DFT results

Task: estimate the rSCAN result for NbCu3 (Pm-3m).
Answer: V/N 13.7 Å³ per atom

Q: What does GGA-PBEsol give for AgRbGe₂ (P4/mmm)?
A: The V/N is 47.1 Å³ per atom.

Q: What does SevenNet-l3i5 (machine-learned potential) give for IrSnF₆ (R3̄)?
A: The V/N is 17.1 Å³ per atom.

Task: estimate the OFR2 result for Cd₂Mg₃Sr (P6/mmm).
Answer: V/N 25.3 Å³ per atom

Q: What does HSE06+D3(BJ) give for Bi₄Se₃STe₂ (Pm)?
A: The V/N is 28.5 Å³ per atom.

Task: estimate the WC result for L21 GaNi₂V.
Answer: V/N 11.9 Å³ per atom
In experiments on it, the volume is 12.23 Å³/atom (diffraction).

Q: What does HISS+SOC give for Zn₂SnTl₂Te₄ (C2/m)?
A: The V/N is 31.9 Å³ per atom.

Task: estimate the GGA-PBEsol result for Hg5SSe3Te (Imm2).
Answer: V/N 29.2 Å³ per atom

Q: What does r²SCAN give for ZnHg₂Mg₂S₅ (R3m) (-1.5% biaxial strain parallel to (112̄0))?
A: The V/N is 23.0 Å³ per atom.

Q: What does r2SCAN+D3(BJ)-ATM give for Heusler AlCu₂Ti (-1% biaxial strain parallel to (110))?
A: The V/N is 13.0 Å³ per atom.
Experiment gives unstrained AlCu2Ti (Fm-3m) a volume of 13.66 Å³/atom (diffraction).

Q: What does MACE-MPA-0 (machine-learned potential) give for Al₄Ga₃InP₈ (R3m)?
A: The V/N is 21.5 Å³ per atom.

Task: estimate the HSE result for ZrIrCoAl (F-43m).
Answer: V/N 15.2 Å³ per atom

Q: What does PET-OMAD-S (machine-learned potential) give for Sn₂Pd₅La (I4/mmm)?
A: The V/N is 18.1 Å³ per atom.

Q: What does GGA-PBEsol give for CuLiBa₂ (P4/mmm)?
A: The V/N is 33.7 Å³ per atom.

Q: What does HSE give for AlZn₄ (C2/m)?
A: The V/N is 15.6 Å³ per atom.

Q: What does GGA-PBEsol give for Ag3Au3Zn4 (C2/m)?
A: The V/N is 15.5 Å³ per atom.